| crystal | symmetry | system | functional | remark | volume [Å³/atom] | measured |
|---|---|---|---|---|---|---|
| orthorhombic ZrSi$_5$C$_4$Ge$_2$ | Pmm2 | - | PET-OMat-S (machine-learned potential) | - | 15 | - |
| vacancy-ordered double perovskite K$_2$TiCl$_6$ | - | - | MACE-MPA-0 (machine-learned potential) | - | 29 | volume = 26.08 Å³/atom (diffraction) |
| GeSe2 | Fdd2 | +1.5% biaxial strain in the (001) plane | SevenNet-0 (machine-learned potential) | doubtful: it relaxed to a cell whose proportions differ from the given one's by over 8% | 36 | - |
| monoclinic ordered Mg$_{0.375}$Zn$_{0.625}$O | C2 | - | rigid-ion Morse (force field) | - | 12 | - |
| orthorhombic BaPbHfZrO$_6$ | Pmmm | +2% axial strain in the [010] direction | MACE-MPA-0+D3(BJ) (machine-learned potential) | - | 15 | - |
| tetragonal ZnCu | P4mm | - | vdW-DF2 | - | 14 | ZnCu (Pm-3m): volume = 12.77 Å³/atom (diffraction) |
| orthorhombic WPt$_3$Te$_8$ | Imm2 | - | optB88-vdW | - | 28 | - |
| rhombohedral NaAgClBr | R3m | +3% isotropic strain within the (0001) plane | PBE+D3 | - | 24 | - |
| monoclinic ordered WS$_{1.25}$Te$_{0.75}$ | Pm | at a pressure of 4 GPa | SevenNet-0+D3(BJ) (machine-learned potential) | - | 19 | - |
| trigonal LaYO$_3$ | P3m1 | -1.2% isotropic strain within the (0001) plane | DFT-PBEsol | - | 14 | - |
| tetragonal MgLa$_2$O$_4$ | I4/mmm | - | PET-OMat-S+D3(BJ) (machine-learned potential) | - | 13 | - |
| M'-LuTaO$_4$ | - | +1% axial strain in the [010] direction | DFT-PBEsol | - | 12 | unstrained LuTaO4 (P2/c): volume = 11.92 Å³/atom (diffraction) |
| hexagonal PtCu | P-6m2 | - | DFT-PBE | - | 14 | - |
| monoclinic TiPtSi$_2$ | P2$_1$/m | +1.5% isotropic strain within the (001) plane | WC | - | 16 | - |
| orthorhombic Sr$_3$Ru$_2$SnO$_9$ | Cmmm | -1.5% isotropic strain within the (001) plane | DFT-PBE | - | 13 | - |
| wurtzite SiC | - | +1% isotropic strain within the (0001) plane | PET-OMat-S+D3(BJ) (machine-learned potential) | - | 10 | unstrained SiC (P63mc): volume = 10.34 Å³/atom (diffraction) |
| trigonal Ta$_2$ZrMoC$_2$ | P3m1 | - | DFT-r2SCAN | - | 14 | - |
| hexagonal AlB$_7$P$_8$ | P-6m2 | at a pressure of 6 GPa | GFN1-xTB (tight binding) | - | 15 | - |
| beta-NiMn | - | +2% isotropic strain within the (001) plane | MEAM (force field) | - | 12 | unstrained NiMn (Pm-3m): volume = 13.23 Å³/atom (diffraction) |
| rutile (TiO$_2$) | - | at a pressure of 6 GPa | DFT-PBEsol | - | 10 | TiO2 (P42/mnm) at ambient pressure: volume = 10.41 Å³/atom (diffraction) |
| tetragonal YNbO$_4$ | P-4m2 | at a pressure of 8 GPa | DFT-PBE | - | 11 | YNbO4 (C2/c) at ambient pressure: volume = 12.22 Å³/atom (diffraction) |
| rhombohedral PbHgTe$_2$ | R-3m | - | DFT-PBE | - | 32 | - |
| CrSO3F | Pnma | - | PBE+U | - | 15 | - |
| rhombohedral MgScAlO$_4$ | R3m | at a pressure of 4 GPa | DFT-PBEsol | - | 11 | - |